{"compound": "HfZrMoCu", "space_group": "P4mm", "method": "r²SCAN", "formation energy per atom [eV atom⁻¹]": -0.1}
{"compound": "GeSiO4", "space_group": "Cmmm", "method": "LDA", "formation energy per atom [eV atom⁻¹]": -2.6}
{"compound": "Sb2O2Se", "space_group": "I4/mmm", "method": "r²SCAN", "formation energy per atom [eV atom⁻¹]": -0.9}
{"compound": "Sn3SeTe2", "space_group": "Immm", "method": "r²SCAN", "formation energy per atom [eV atom⁻¹]": -0.3}
{"compound": "V4IBr7", "space_group": "P3m1", "method": "r²SCAN+D3(BJ)", "remark": "not the ground state", "formation energy per atom [eV atom⁻¹]": -1.4}
{"compound": "TiV3", "space_group": "Fm-3m", "method": "LDA", "formation energy per atom [eV atom⁻¹]": 0.1}
{"compound": "Pt2Al3", "space_group": "P-3m1", "method": "RPA@r²SCAN", "formation energy per atom [eV atom⁻¹]": -1.0, "measured": "formation enthalpy -475 kJ/mol (quoted from the de Boer and Pretorius compilations)"}
{"compound": "NbS2IBr", "space_group": "P-1", "method": "vdW-DF3-opt2", "formation energy per atom [eV atom⁻¹]": -1.0}